DFT results

With LDA, we obtain for Ge2InTe3 [P-3m1] a lowest optical phonon at the zone centre (negative if imaginary) of 53.62 cm⁻¹.
Calculations on GeHfTe [P4/nmm] with LDA yield a volume of 20 Å³ per atom. Measurements on it find a volume of 21.22 Å³/atom (diffraction).
Calculations on HfZr2S6 [C2/m] with r2SCAN+D3(BJ) yield a volume of 23 Å³ per atom.
With r²SCAN, we obtain for HW [P63/mmc] (-4.5% equibiaxial strain in (0001)) a lowest optical phonon at the zone centre (negative if imaginary) of 149.9 cm⁻¹.
With PBEsol, we obtain for MgHf2Au3 [P4/mmm] a volume of 18 Å³ per atom.
With PBEsol, we obtain for P2Pd2Sr [I4/mmm] a formation energy of -0.9 eV per atom.
With rev-vdW-DF2, we obtain for GePbSe8Sn2 [P2/m] (shear strain of +4.5% between the [100] and [010] directions) a density of states within about 0.4 eV of the Fermi level of 0.552 states/eV per atom.
Calculations on Pt4NbV3 [I4/mmm] with HSEsol yield a calculated band gap of 0.0 eV.
Calculations on MoO2Y2 [I4/mmm] with HSE06 (remark: not the ground state) yield an elastic constant C33 of 102.0 GPa, an elastic constant C44 of 30.97 GPa, a largest spin moment on one atom of 3.564 μB, a Poisson's ratio (Hill average) of 0.279, a longitudinal speed of sound in a polycrystal of 5.026 km/s and a transverse speed of sound in a polycrystal of 2.782 km/s.
Calculations on Sc2Si [P63/mmc] with r²SCAN yield a formation energy of -0.6 eV per atom.
Calculations on Al2Se4Zn [P-42m] (uniaxially strained by +0.75% along [110]) with LDA yield an energy relative to the unstrained cell of 0.355 meV/atom and a uniaxial stress, positive in tension of 0.683 GPa.
With PBEsol, we obtain for GeLaSi [P6/mmm] a formation energy of -0.7 eV per atom.
Calculations on chalcopyrite AgGaTe2 (-1.5% equibiaxial strain in (110)) with PBEsol yield a calculated smallest direct gap of 0.353 eV. Experimentally, unstrained AgGaTe2 (I-42d) has a band gap of 1.15 eV.
With HSE06, we obtain for CdIn2Se4 [I422] a calculated band gap of 0.0 eV. In the lab, CdIn2Se4 (P-42m) shows a band gap of 1.55 eV (photocurrent spectral response in a photoelectrochemical cell).
Calculations on LiO2Y [P63/mmc] with PBEsol yield a static dielectric constant of 20.
Calculations on guanajuatite (Bi2Se3) with r2SCAN+D3(BJ) yield a highest zone-centre vibration of the computed cell of 194.4 cm⁻¹.
With OFR2, we obtain for GeTi [P4/mmm] a volume of 15 Å³ per atom.
Calculations on ordered In0.5Ga0.5 [P4/mmm] (cell parameters taken from InSn) with LDA (remark: doubtful) yield a mean Fermi velocity of 12.43 10⁵ m/s.
With r²SCAN, we obtain for CaCo2O6 [P-31m] a net magnetic moment of 0.4 μB per atom.
Calculations on AlSi2Zr2 [Immm] with MACE-MPA-0 (machine-learned potential) yield a shear modulus (Hill average) of 85.17 GPa, a Young's modulus (Hill average) of 211.1 GPa, a Poisson's ratio (Hill average) of 0.239, a longitudinal speed of sound in a polycrystal of 6.913 km/s, a transverse speed of sound in a polycrystal of 4.047 km/s and an elastic Debye temperature of 520.0 K.
Calculations on ordered Rb0.5K0.5LiS [P4mm] with GAM yield a formation energy of -1.0 eV per atom.
Calculations on InNaSe2 [P-3m1] (-3% equibiaxial strain in (0001)) with r²SCAN yield an energy relative to the unstrained cell of 16.98 meV/atom and a mean in-plane stress, positive in tension of -3.931 GPa.
With PET-OMat-S (machine-learned potential), we obtain for Ca4TaNbAs6 [C2] a shear modulus (Hill average) of 14.75 GPa, a Young's modulus (Hill average) of 40.23 GPa, a Poisson's ratio (Hill average) of 0.364, a longitudinal speed of sound in a polycrystal of 4.011 km/s, a transverse speed of sound in a polycrystal of 1.856 km/s and an elastic Debye temperature of 203.6 K.
With r²SCAN, we obtain for CN5Ti5V [P3m1] a calculated band gap of 0.0 eV.